Calculated properties

* CoGe2 [I4/mcm]: BLYP DOS near E_F (about ±0.2 eV) 0.434 states/eV per atom
* tetragonal Ca2IrAgC [P4/mmm, #123], Pt_Ag, 1 in 6: r²SCAN+SOC (remark: doubtful: it includes the strain energy of another functional's geometry) ΔE_sub -0.5 eV
* tetragonal RuIr3 [P4/mmm, #123], V_Ru×, 32-atom cell, Ir-rich: SG4 formation enthalpy 2.7 eV
* D024 ZrPt3(0001) surface [P6_3/mmc, #194], 16.2 Å film: r2SCAN average distance from each atom to its closest neighbor 2.797 Å, slab thickness d between the centres of the outermost atoms 13.87 Å, minimum atomic pair distance r_min 2.766 Å
* ZrSe2I2, As substituting for Se (site 1 of 2) in a sheet, 1 in 12: HSE06 calculated widest band gap in the vicinity of the Fermi level 1.069 eV, calculated energy of the lowest unoccupied state relative to the highest occupied state 1.069 eV, total spin magnetic moment of the cell 1 Bohr magnetons, largest atomic spin magnetic moment 0.198 Bohr magnetons
* tetragonal BaZnAlSi2 [I-4m2, #119], Co_Si, 25% Co: PBEsol+DMFT maximum PM-phase persistent d-shell moment 0.256 Bohr magnetons, maximum short-time (τ = 0) d-shell moment 1.353 Bohr magnetons
* monoclinic Hf2Ta3(001) surface [C2/m, #12], 14.5 Å film: r2SCAN DOS near E_F (about ±0.2 eV) 1.119 states/eV per atom
* tetragonal BeCN2(100) surface [I-4m2, #119], 14.8 Å film: WC ionization energy 6.1 eV
* tetragonal V4Co5 [I4/mmm, #139]: SevenNet-0 (machine-learned potential) mean atomic volume 11 Å³/atom
* tetragonal In2SbTe [P4/mmm, #123], V_In× (next to 4 Sb and 2 Te), 32-atom cell: r2SCAN average outward movement of the atoms coordinating the defect site 0.101 Å, largest atomic shift in the host crystal 0.213 Å
* tetragonal Ca3Ag2(101) surface [P4/mbm, #127], 11.4 Å film: r2SCAN average distance from each atom to its closest neighbor 3.000 Å, slab thickness d between the centres of the outermost atoms 10.57 Å, minimum atomic pair distance r_min 2.808 Å
* CuInTe2 [R3m], neutral In vacancy, 28-atom cell, from the pure elements: rev-vdW-DF2 (remark: doubtful: it includes the strain energy of another functional's geometry) formation enthalpy 0.7 eV
* trigonal Pt7Ni2(11-20) surface [P-31m, #162], 9.4 Å film: r²SCAN+rVV10 work function φ 5.4 eV
* PbSnO3 [R-3c], In substituting for Sn, 1 in 6: r2SCAN total spin magnetic moment of the cell 1 Bohr magnetons, largest atomic spin magnetic moment 0.125 Bohr magnetons
* trigonal LiRhS2 [P-3m1, #164]: r2SCAN calculated band-gap energy 1.1 eV
* rhombohedral VTe2H [R3m, #160]: PET-OMat-S+D3(BJ) (machine-learned potential) (remark: without LO-TO splitting) maximum zone-center phonon frequency (no LO-TO splitting) 844 cm^-1
* tetragonal ordered InP0.5Sb0.5 [I-42d, #122]: PET-OMAD-S (machine-learned potential) mean atomic volume 30 Å³/atom
* gamma-Ti3O5 [C2/c], P substituting for O (site 1 of 3), 1 in 20: PBEsol ΔE_sub 5.8 eV
* In4Sb4Se3S [Cm]: r²SCAN+rVV10 (remark: doubtful: it includes the strain energy of another functional's geometry) heat of formation -0.4 eV/atom
* tetragonal CoPd2Al3 [P4/mmm, #123]: r2SCAN magnetic moment per atom 0.1 μ_B/atom
* cubic ordered AlTe0.75S0.25 [Pm-3m, #221]: r2SCAN density ρ 4.677 g/cc, average distance from each atom to its closest neighbor 2.852 Å, a 5.704 Å, average distance between Te and its 6 nearest neighbours 2.852 Å, average distance between S and its 6 nearest neighbours 2.852 Å
* orthorhombic Ca2Pt2Sn [Immm, #71]: r²SCAN+SOC calculated band-gap energy 0.0 eV
* NbMo2CrN4 [P3m1], F substituting for N (next to 6 Mo), 1 in 16: r2SCAN ΔE_sub 0.8 eV
* tetragonal TlCuSe [P4/nmm, #129], F_i×, 24-atom cell: r²SCAN+rVV10 calculated widest band gap in the vicinity of the Fermi level 0.347 eV, calculated energy of the lowest unoccupied state relative to the highest occupied state 0.000 eV [expt.: TlCuSe (P4/nmm): band gap 0.56 eV (polycrystal, doped, Arrhenius fit of Hall carrier density)]